DFT results

[DFT (r2SCAN)] GaPO4 (gallium(III) phosphate) [P2_1]: volume = 15.0 Å³ per atom [experiment: GaPO4 (P3121): volume = 12.74 Å³/atom (293 K, diffraction)]
[r2SCAN+rVV10] CdGaSbS [R3m]: volume = 26.8 Å³ per atom